DFT results

formula & space group & system & theory & remark & computed band gap [eV] & observed \\
\hline
CdMg5S5Se & P3m1 & - & HSEsol & - & 3.22 & - \\
Ir2Si & P-62m & on the lattice of Pt2Si & r²SCAN & - & 0.00 & - \\
TaAsO5 & P4/nmm, no. 129 & uniaxial strain ∥ [110]: -3.6% & LDA & - & 3.85 & - \\
Cs2PbF2Cl2 & I4/mmm, no. 139 & - & WC & - & 3.30 & - \\
CuRh4Ti5 & P4/mmm, no. 123 & - & r2SCAN+rVV10 & - & 0.00 & - \\
LaHfTaO6 & P42nm & - & PBEsol & - & 3.36 & - \\
1T-MnSe2 & P-3m1 & +2.25% biaxial strain in the (0001) plane & r2SCAN+rVV10 & - & 0.00 & - \\
CdZn4O5 & I-4m2 & - & evGW0@r2SCAN & - & 1.89 & - \\
Cu2ZnSnS3Se & P1, no. 1 & uniaxial strain ∥ [010]: +1% & evGW@r2SCAN & - & 0.60 & - \\
Na2CaSnCl6 & R3 & - & B3LYP+SOC & - & 5.04 & - \\
Sr4PBiO & I4mm, no. 107 & - & HLE17 & - & 1.61 & - \\
CuAu2InSb2 & P-4m2, no. 115 & - & HSE06 & - & 0.00 & - \\
magnesium metavanadate & C2/m, no. 12 & at 4 GPa & TM & - & 2.53 & - \\
ScSbNi2O6 & R3, no. 146 & -1% (11-20) biaxial strain & r2SCANh & not the ground state & 3.90 & - \\
LaYRh2 & Pm, no. 6 & - & HSE06 & - & 0.00 & - \\
cinnabar cadmium telluride & P3121, no. 152 & biaxially strained by +2.4% in the (10-10) plane, cell otherwise fixed & HSE06 & - & 0.82 & unstrained CdTe (phase not stated): band gap 1.5 eV (unstressed) \\
SiH3I & Pmn21, no. 31 & at 1.5 GPa & HSE06+D3 & - & 4.10 & - \\
C49 zirconium disilicide & - & at 3 GPa & HSE06 & - & 0.00 & ZrSi2 (Cmcm) at ambient pressure: band gap 0 eV (metallic, no gap) \\
ordered W0.5Mo0.5Te1.25Se0.75 & Pm, no. 6 & - & DSH & - & 1.23 & - \\
Zr5W & C2/m & on the lattice of Ta5W & r²SCAN & - & 0.00 & - \\
Ru5Ni & P-6m2, no. 187 & at 20 GPa & r2SCAN+rVV10 & - & 0.00 & - \\
In4PBiSb2 & Amm2 & - & PBEsol & - & 0.00 & - \\
ordered In0.8Ga0.2As & Imm2, no. 44 & uniaxial strain ∥ [100]: -2% & HSE06 & - & 0.45 & In0.8Ga0.2As (alloy, zinc blende, F-43m): band gap 0.51 eV (film, 300 K, photoluminescence) \\
YLuO3 & Pnma & - & HSE06 & - & 6.11 & - \\
La2CoNiO6 & R-3, no. 148 & - & HSE06 & - & 1.15 & - \\
Zr2CO & R-3m, no. 166 & uniaxial strain ∥ [0001]: -1% & AM05 & - & 0.00 & - \\
IGZO & R3m, no. 160 & -3% (11-20) biaxial strain & LAK & - & 2.04 & unstrained InGaZnO4 (R-3m): band gap 3.27 eV (powder, optical gap) \\
spinel MgTi2O4 & - & +2% (110) biaxial strain & GFN1-xTB (tight binding) & - & 0.00 & - \\
Rb2AuCuSe2 & C2/m, no. 12 & uniaxial strain ∥ [001]: +1% & HISS & - & 2.65 & - \\
HfSH2 & R-3m, no. 166 & - & HSE06+D3(BJ) & - & 1.51 & - \\
Zr3S2Se4 & P3m1, no. 156 & at the lattice parameters of Ti3S2Se4 & HSE06+D3(BJ) & - & 0.00 & - \\
arsenopyrite-type FeAsTe & - & uniaxial strain ∥ [010]: -3% & GLLB-SC & - & 1.33 & - \\